First-principles data

Q: What does r2SCAN give for BWO (No. 12)?
A: The volume is 13.8 Å³/atom.
In the lab, it shows a volume of 14.40 Å³/atom (diffraction).

Q: What does r²SCAN+D4 give for C4H2ON3ClF6 (No. 2)?
A: The volume is 12.2 Å³/atom.
In experiments on it, the volume is 13.20 Å³/atom (296 K, diffraction).